Task: estimate the Boltzmann equation in PET-MAD, on a structure that the potential relaxed and DFT didn't result for hexagonal MgMoN2 (P63/mmc) (temperature: 300).
Answer: isotropic average of the lattice thermal conductivity κl at 300 K from MLP-based BTE calculations 45.54 W m⁻¹ K⁻¹, lattice thermal conductivity along the most conductive direction at 300 K from the Boltzmann transport equation with a machine-learned potential 56.02 W m⁻¹ K⁻¹, phonon thermal conductivity κph in the direction where it is lowest, from the Boltzmann equation with an ML potential at 300 K 24.6 W m⁻¹ K⁻¹, ratio of κL along the most conductive direction to that along the least conductive at 300 K (Boltzmann transport, ML interatomic potential) 2.28, isotopically pure mean κL at 300 K (MLIP, BTE) 56.36 W m⁻¹ K⁻¹ and avg. phonon linewidth/frequency (300 K, BTE, ML potential) 0.4 %

Task: estimate the PBEsol, at 300 K with vibrations result for Sr2AuAs (Fm-3m).
Answer: V(300 K) from PBEsol including phonons 26.91 A^3/atom

Q: What does a learned potential, quasi-harmonic to first order, on a structure that the potential relaxed and DFT didn't give for hexagonal HfZr5 (P-62m)?
A: The direction-averaged linear CTE at 300 K (MLIP) is 6.2 10⁻⁶/K, the linear thermal expansivity α averaged over 300–1000 K with a machine-learned force field is 6.4 10⁻⁶/K, the average Grüneisen parameter at 300 K from a machine-learning potential is 1.07, the αV KT (300 K, ML potential) is 1.86 MPa/K, the MLIP-predicted coefficient of thermal expansion αa at 300 K is 4.8 10⁻⁶/K and the b-axis CTE at 300 K (ML potential) is 4.8 10⁻⁶/K.

Task: estimate the r2SCAN result for orthorhombic selenium(IV) oxide (Ama2).
Answer: optical permittivity ε_opt 3.78, min ω_opt(Γ) 118 cm⁻¹, maximum phonon frequency ω_max at Γ (with NAC) 967 cm⁻¹ and average polar-mode frequency ⟨ω⟩ 236 cm⁻¹

Task: estimate the HSE06 result for paraelectric SbSI (Pnma).
Answer: calculated bandgap energy 2.26 eV
Measurements on it find an optical gap of 1.95 eV (paraelectric, 300 K, optical absorption edge).

Q: What does PBEsol, at 300 K with vibrations give for orthorhombic ErMgGa3 (Imma)?
A: The V(300 K) from PBEsol including phonons is 18.85 A^3/atom.

Q: What does PBEsol give for tetragonal LiRuAs (P4/nmm)?
A: The ωln is 17.8 meV and the twice the first moment of the Eliashberg function α²F(ω) is 100 meV².

Task: estimate the HSE06 result for dolomite-type CaSn(BO3)2.
Answer: calculated smallest direct gap 6.29 eV, density 4.15 g cm⁻³ and energy relative to the most stable decomposition products -13 meV per atom
In the lab, it shows a density of 4.2 g/cm³ (nordenskiöldine, dolomite type, natural mineral).

Q: What does r2SCAN give for CsCl-type AgBr (Pm-3m) (remark: without LO-TO splitting)?
A: The ω_max(Γ) is 35 cm⁻¹.
Experiment gives AgBr (Fm-3m) a highest zone-centre phonon of 85 cm⁻¹ (25 K, far-infrared reflection).

Q: What does r2SCAN give for monoclinic TiNbP4 (Cm)?
A: The heat of formation is -0.73 eV per atom.

Task: estimate the r2SCAN result for hexagonal potassium lithium sulfate.
Answer: heat of formation -2.05 eV per atom

Q: What does a calculation of effective masses (r2SCAN on HSE06's structure, without spin-orbit coupling) give for SrGa2SnO6 (R-3)?
A: The direction-averaged hole mass is 4.09 m_e, the electron density-of-states effective mass is 0.36 m_e, the electron effective mass in the lightest direction is 0.33 m_e, the maximum directional electron effective mass is 0.45 m_e, the energy separation to the next conduction band at the CBM is 3.44 eV and the hole density-of-states effective mass is 20.59 m_e.

Q: What does r2SCAN give for orthorhombic CaPdCu2Be2 (Cmmm)?
A: The energy relative to the most stable decomposition products is 40 meV per atom and the total density of states (TDOS) at EF is 0.35 per eV per atom.

Q: What does r2SCAN give for tetragonal TiVGe (I4/mmm)?
A: The G is 66 GPa and the modulus of elasticity is 175 GPa.

Q: What does r2SCAN give for Ta8Nb (I4/mmm)?
A: The solar-weighted absorptance of a planar surface is 32 %, the localized surface plasmon resonance quality factor −ε1/ε2 at 633 nm is 0.56, the R at 633 nm is 51 % and the daylight transmission through a film of thickness 10 nm is 43 %.

Q: What does r2SCAN give for tetragonal Sr4Ti5P2O9 (P4/mbm)?
A: The density is 4.82 g cm⁻³, the energy relative to the most stable decomposition products is 16 meV per atom, the crystal binding energy relative to isolated atoms is 6.05 eV per atom and the total density of states (TDOS) at EF is 0.31 per eV per atom.

Q: What does HSE06 give for triclinic Be2Al2S5 (P1)?
A: The calculated bandgap energy is 4.00 eV.

Task: estimate the r2SCAN+rVV10 result for K2LiCoF6 (Fm-3m).
Answer: volume per atom 11.8 A^3/atom

Q: What does LDA against the same mixture give for tetragonal Li8Ca3MgF16 (P4/nmm) (compare: mixture)?
A: The formation energy with respect to competing phases (LDA) is 32 meV per atom.

Q: What does r2SCAN give for TiMoB2O8 (I-4m2)?
A: The optical permittivity ε_opt is 6.86, the min ω_opt(Γ) is 146 cm⁻¹ and the maximum phonon frequency ω_max at Γ (with NAC) is 1138 cm⁻¹.

Q: What does PBEsol give for L21 Rh2MnSn?
A: The mean current spin polarization ⟨P⟩ (e-ph scattering only) is 50 %, the phonon-limited current spin polarization P, maximized over direction is 50 %, the magnitude of the mean phonon-limited current spin polarization is 50 % and the phonon-limited electrical resistivity at 300 K in the lowest-resistivity direction is 14.16 uOhm cm.

Q: What does r2SCAN give for Ra2CuZn (R3m)?
A: The volume per atom is 40.4 A^3/atom.

Q: What does r2SCAN give for trigonal CaAlSiH (P3m1)?
A: The hydrostatic charge constant (dh) is 12.5 pC/N, the minimum principal strain per unit electric field along the polar axis is -1.9 pC/N, the maximum shear-mode piezoelectric charge constant among all cuts is 15.9 pC/N and the largest squared coupling factor of the thickness-shear mode is 5.7 %.

Task: estimate the an independent-particle absorption spectrum (r2SCAN, shifted to G0W0's gap) result for NaCa3SnSb (Pmn21) (gap: G0W0, wavelength: 700, thickness: 500).
Answer: calculated optical absorption edge minus bandgap 0.05 eV, n(700 nm) 3.94 and double refraction for 700 nm light 0.463